DFT results

When CoRh in P-6m2, No. 187 (biaxially strained by +2.4% in the (10-10) plane) is calculated with DFT (PBEsol), the unit-cell parameter c is 4.237 Å, the theoretical density is 10.59 g/cm³, the average nearest-neighbor distance ⟨d<sub>NN</sub>⟩ is 2.602 Å, the shortest Rh–neighbor distance in the first coordination shell is 2.602 Å, the maximum first-shell bond length around rhodium is 2.683 Å and the lattice strain Δd/d<sub>0</sub> of the (10-10) planes is -1.587 %.
When NbInO<sub>4</sub> in P-4m2, No. 115 is calculated with HSE06@PBE, the calculated band-gap energy is 4.01 eV.
When ZnMg<sub>3</sub>SSe<sub>3</sub> in R3m, No. 160 is calculated with DFT (PBE), the compression modulus is 50 GPa.
We ran DFT-LDA on fluorite HfH<sub>2</sub> (remark: without LO-TO splitting) and found that its highest Γ-point phonon frequency is 1310 cm^-1.
We ran r2SCAN meta-GGA on PbInLi<sub>2</sub> in Fm-3m, No. 225 and found that its volume per atom is 20.5 Å3/atom.
When BeLiN in P2<sub>1</sub>/c, No. 14 is calculated with DFT (PBEsol), the calculated direct gap E<sub>g</sub>,dir is 2.835 eV.
When hcp Sn in P6<sub>3</sub>/mmc, No. 194 is calculated with PBE+rVV10L, the lowest zone-centre optic mode frequency (negative when imaginary) is 29.05 cm^-1.
When LaYO3 in P3m1 (-0.75% uniaxial strain along [1-100]) is calculated with DFT (PBE) (remark: doubtful: the k-points may have missed a band edge, or a crossing of bands), the electron band mass is 1.02 m0.
We ran GFN1-xTB (tight binding) on a free-standing 2D crystal of WSSe and found that its calculated direct gap E<sub>g</sub>,dir is 2.114 eV.
We ran DFT (PBE) on ordered Ge<sub>0.5</sub>Si<sub>2.5</sub>N<sub>4</sub> in Pm, No. 6 (+2% axial strain along [010] at fixed cross-section) and found that its uniaxial stress (+ tensile, − compressive) is 9.440 GPa.
When Pb<sub>3</sub>Ag in I4/mmm, No. 139 (biaxially strained by -1.5% in the (100) plane) is calculated with DFT (PBE), the near-Fermi-level density of states (DOS, window half-width ≈ 0.2 eV) is 0.433 states/eV per atom, the Fermi velocity averaged over the Fermi surface is 9.384 10⁵ m/s, the E(ε) − E(0) is 1.272 meV per atom and the direction-averaged in-plane stress σ<sub>ip</sub> (positive for tension) is -0.434 GPa.
When SnSi<sub>2</sub>C<sub>3</sub> in I-4m2, No. 119 (biaxially strained by +2.4% in the (001) plane) is calculated with MACE-MPA-0+D3(BJ) (machine-learned potential), the volume per atom is 12.3 Å3/atom.
When VBiCa<sub>2</sub>O<sub>6</sub> in I4/m, No. 87 is calculated with DFT (PBE), the volume per atom is 13.4 Å3/atom.
We ran SevenNet-l3i5 (machine-learned potential) on PdCo<sub>3</sub>Si<sub>4</sub> in R3, No. 146 (uniaxial [0001] strain of +0.5%) and found that its E(ε) − E(0) is 0.132 meV per atom and its uniaxial stress (+ tensile, − compressive) is 0.717 GPa.
When Ag2CuAl9 in P4/mmm (+0.8% biaxial strain in the (001) plane) is calculated with EAM (force field), the E(ε) − E(0) is 0.701 meV per atom and the direction-averaged in-plane stress σ<sub>ip</sub> (positive for tension) is 0.839 GPa.
We ran DFT (PBEsol) on Ga<sub>3</sub>Nd in Pm-3m, No. 221 (biaxially strained by -1.6% in the (001) plane) and found that its magnetization M is 0.00 μB per atom.
When ZnCdGe<sub>2</sub>O<sub>6</sub> in R3, No. 146 is calculated with SevenNet-l3i5 (machine-learned potential), the arithmetic mean of the Voigt and Reuss shear moduli is 41.30 GPa, the Hill Young's modulus E<sub>H</sub> is 110.1 GPa, the C11 is 267.8 GPa, the C12 is 121.2 GPa, the C13 is 45.13 GPa and the C33 is 129.6 GPa.
We ran revPBE on Pd<sub>2</sub>LaGe<sub>2</sub> in I4/mmm, No. 139 (strained +6.75% in shear between [100] and [001]) and found that its near-Fermi-level density of states (DOS, window half-width ≈ 0.2 eV) is 0.548 states/eV per atom.
When CoAgAl in P3m1 (on the lattice of CoCuAl) is calculated with SCAN, the magnetization M is 0.46 μB per atom.
When GaRhTi<sub>2</sub> in Pmmm, No. 47 is calculated with PET-OMat-S (machine-learned potential) (remark: without LO-TO splitting), the highest Γ-point phonon frequency is 256 cm^-1.
We ran DFT (PBEsol) on Ti<sub>2</sub>SrPbO<sub>6</sub> in P4mm, No. 99 (remark: doubtful) and found that its electron band mass is 0.64 m0.
When Sn<sub>2</sub>ZnMgO<sub>6</sub> in R3, No. 146 is calculated with DFT (PBEsol), the formation enthalpy is -1.88 eV/atom.
We ran AM05 on ordered PbS<sub>0.5</sub>Se<sub>0.5</sub> in R-3m, No. 166 and found that its volume per atom is 27.3 Å3/atom.
We ran r2SCAN meta-GGA on LiBi in P4/mmm (at 4 GPa) (remark: doubtful) and found that its near-Fermi-level density of states (DOS, window half-width ≈ 0.2 eV) is 0.283 states/eV per atom.
We ran HSE06 hybrid DFT on TiHf<sub>2</sub>O<sub>6</sub> in Immm, No. 71 and found that its calculated direct gap E<sub>g</sub>,dir is 3.173 eV.
We ran LDA (VWN) on Al<sub>4</sub>CuNiIr<sub>2</sub> in Cmmm, No. 65 (+2.4% axial strain along [010] at fixed cross-section) and found that its calculated band-gap energy is 0.00 eV.
When LiScS2 in P-6m2 is calculated with HSE03, the calculated direct gap E<sub>g</sub>,dir is 1.810 eV.
When Mn<sub>3</sub>Cd<sub>2</sub>MgTe<sub>6</sub> in P4/mmm, No. 123 (at 1 GPa) is calculated with DFT (PBEsol), the unit cell dimension a is 4.081 Å, the unit-cell parameter c is 17.50 Å, the theoretical density is 6.719 g/cm³, the average nearest-neighbor distance ⟨d<sub>NN</sub>⟩ is 2.877 Å, the shortest Cd–neighbor distance in the first coordination shell is 2.886 Å and the maximum first-shell bond length around cadmium is 2.974 Å.
We ran PBE+D3 on trigonal Bi<sub>2</sub>Mg<sub>3</sub> and found that its volume per atom is 27.6 Å3/atom.
We ran MACE-MPA-0 (machine-learned potential) on CuTe in P6<sub>3</sub>/mmc, No. 194 and found that its formation enthalpy is -0.04 eV/atom. When CuTe (Pmmn) is measured, the formation enthalpy is -23.5 kJ/mol (give or take 0.016, at 298 K, from the electromotive force of cells).
We ran MACE-MPA-0+D3(BJ) (machine-learned potential) on Zn<sub>2</sub>CdMgTe<sub>4</sub> in Pm, No. 6 and found that its volume per atom is 31.4 Å3/atom.
We ran PET-MAD-S 1.6 (machine-learned potential) on ordered Hf<sub>0.5</sub>Ti<sub>0.5</sub>Si<sub>2</sub> in Amm2, No. 38 (uniaxial [001] strain of -0.5%) and found that its volume per atom is 15.1 Å3/atom.